Crystal	Space group	Functional	Volume per atom [A^3/atom]	experiment
Pt$_{7}$Cu	Fm$\bar{3}$m	DFT (r2SCAN)	14.9	volume 14.77 Å³/atom (diffraction)